First-principles data

Q: What does AM05 give for Zr$_{2}$CO (space group R-3m) (uniaxial strain ε = +1% along [0001])?
A: The calculated band gap is 0.0 eV.

Task: estimate the SG4 result for Zr3O (space group R-3c).
Answer: volume 17 Å³ per atom
Experiment gives it a volume of 17.83 Å³/atom (diffraction).

Q: What does DFT (PBEsol) give for ScGa$_{2}$N$_{3}$ (scandium gallium nitride) (space group Imm2)?
A: The volume is 12 Å³ per atom.

Task: estimate the DFT (PBEsol) result for the Ti-Nb-Ni compound Ti$_{3}$NbNi$_{2}$ (space group P4/mmm).
Answer: Drude plasma energy (mean over directions) 4.271 eV, Drude plasma energy (in the basal plane) 4.640 eV, Drude plasma energy (along c) 3.415 eV, resistivity times mean free path, ρλ (mean over directions) 7.699 10⁻¹⁶ Ω m², resistivity times mean free path, ρλ (in the basal plane) 6.354 10⁻¹⁶ Ω m² and resistivity times mean free path, ρλ (along c) 13.36 10⁻¹⁶ Ω m²

Q: What does DD-RSH-CAM+SOC give for Sr$_{4}$Bi$_{2}$O (strontium bismuth oxide) (space group I4mm)?
A: The calculated band gap is 1.0 eV.

Q: What does MACE-MPA-0 (machine-learned potential) give for Zn$_{6}$ZrO$_{8}$ (zinc zirconium oxide) (space group Fm-3m)?
A: The formation energy is -1.7 eV per atom.

Q: What does r2SCAN meta-GGA give for Ga2GeTe (space group I-42d)?
A: The mean electron effective mass is 0.04 electron masses.

Task: estimate the DFT (PBEsol) result for Ba$_{3}$BN$_{3}$ (space group P4/mmm).
Answer: lowest optical phonon at the zone centre (negative if imaginary) -158.5 cm⁻¹

Q: What does DFT-LDA give for the V-Pt-Zn compound V$_{6}$PtZn (space group Pm-3)?
A: The volume is 13 Å³ per atom.

Task: estimate the r2SCAN meta-GGA result for Mg$_{2}$Hg$_{2}$ZnTe$_{5}$ (magnesium mercury zinc telluride) (space group R3m).
Answer: calculated band gap 0.7 eV

Q: What does vdW-DF3-opt1 give for the Pt-Au compound Pt$_{4}$Au (space group C2/m)?
A: The density of states within about 0.2 eV of the Fermi level is 1.450 states/eV per atom.

Q: What does PET-OMat-S (machine-learned potential) give for NaLiAu2Pb2Te4 (space group P2) (-1% uniaxial strain along [100]) (remark: without LO-TO splitting)?
A: The highest zone-center phonon frequency is 192 cm⁻¹.

Q: What does r²SCAN+D3(BJ)+SOC give for CdZnSeTe (space group P3m1) (-4.5% (0001) biaxial strain)?
A: The energy relative to the unstrained cell is 34.55 meV/atom and the mean in-plane stress, positive in tension is -4.608 GPa.

Q: What does BEEF-vdW give for CuO (space group P42/mmc) (on the lattice of AgO)?
A: The resistivity times mean free path, ρλ (in the basal plane) is 21.55 10⁻¹⁶ Ω m² and the resistivity times mean free path, ρλ (along c) is 11.38 10⁻¹⁶ Ω m².

Task: estimate the r2SCAN meta-GGA result for the Zr-Ni compound ZrNi$_{5}$ (space group Cmmm) (remark: without LO-TO splitting).
Answer: highest zone-center phonon frequency 262 cm⁻¹

Q: What does SevenNet-0 (machine-learned potential) give for B19 WIr (-2.25% (010) biaxial strain) (remark: without LO-TO splitting)?
A: The highest zone-center phonon frequency is 170 cm⁻¹.

Q: What does MACE-MPA-0 (machine-learned potential) give for HfTaSi$_{2}$CGe$_{3}$ (space group Cm) (remark: without LO-TO splitting)?
A: The highest zone-center phonon frequency is 626 cm⁻¹.

Q: What does r2SCAN meta-GGA give for BaCaSb (barium calcium antimonide) (space group P4/nmm)?
A: The lowest optical phonon at the zone centre (negative if imaginary) is 44.51 cm⁻¹.

Q: What does HSE06 hybrid DFT give for Ba$_{2}$MgCdAu$_{4}$Zn$_{4}$ (space group C2/m)?
A: The density of states within about 0.4 eV of the Fermi level is 0.380 states/eV per atom.

Task: estimate the DFT (PBEsol) result for ZrS (space group P4/nmm).
Answer: volume 17 Å³ per atom
Measurements on it find a volume of 19.88 Å³/atom (diffraction).

Q: What does r²SCAN+SOC give for KRbSb2S4 (space group No. 5) (-0.8% equibiaxial strain in (001))?
A: The energy relative to the unstrained cell is 0.423 meV/atom and the mean in-plane stress, positive in tension is -0.273 GPa.

Q: What does DFT (PBEsol) give for AgCuCdSiTe$_{4}$ (space group I-4)?
A: The formation energy is -0.1 eV per atom.

Task: estimate the HSE06 hybrid DFT result for K$_{2}$Li$_{2}$ThS$_{4}$ (potassium lithium thorium sulfide) (space group C2/m).
Answer: calculated smallest direct gap 3.496 eV and hole mass (harmonic mean over directions) 3.716 m_e

Q: What does DFT (PBEsol) give for the Ta-Ru-Al compound Ta$_{2}$RuAl$_{3}$ (space group R-3m)?
A: The resistivity at 300 K is 50 μΩ cm.

Task: estimate the PET-OMat-S (machine-learned potential) result for SrInP (strontium indium phosphide) (space group P3m1).
Answer: lowest optical phonon at the zone centre (negative if imaginary) 101.4 cm⁻¹, mean lattice thermal conductivity at 300 K 3.557 W/(m K), lattice thermal conductivity across the c axis at 300 K 3.923 W/(m K), lattice thermal conductivity along the c axis at 300 K 2.825 W/(m K) and mean lattice thermal conductivity at 300 K with a single isotope of each element 3.565 W/(m K)

Q: What does DFT (PBEsol) give for Bi2PbCd (space group I-42d, no. 122)?
A: The density of states within about 0.2 eV of the Fermi level is 0.213 states/eV per atom.

Task: estimate the CAM-B3LYP+SOC result for MgZnHgO3 (space group P2/m).
Answer: volume 12 Å³ per atom

Q: What does DFT-LDA give for the Ta-Mo-Li compound Ta$_{2}$MoLi (space group P4/mmm)?
A: The density of states within about 0.2 eV of the Fermi level is 0.771 states/eV per atom and the mean Fermi velocity is 3.876 10⁵ m/s.

Q: What does DFT (PBEsol) give for TaWRu4Ir2 (space group C2/m)?
A: The lowest optical phonon at the zone centre (negative if imaginary) is 75.43 cm⁻¹, the electron-phonon coupling constant λ is 0.412 and the electrons' mean free path at 300 K is 7.899 nm.

Q: What does MACE-MPA-0 (machine-learned potential) give for the Lu-Co-Rh-Ni compound Lu$_{6}$CoRhNi$_{4}$ (space group I4/mmm)?
A: The transverse speed of sound in a polycrystal is 1.977 km/s and the elastic Debye temperature is 250.5 K.

Task: estimate the r2SCAN meta-GGA result for the Pt-Ni-Zn compound PtNi$_{2}$Zn (space group I-4m2) (remark: without LO-TO splitting).
Answer: highest zone-center phonon frequency 245 cm⁻¹

Q: What does r2SCAN meta-GGA give for the Nb-Co compound NbCo$_{5}$ (space group P-62m)?
A: The net magnetic moment is 1.0 μB per atom.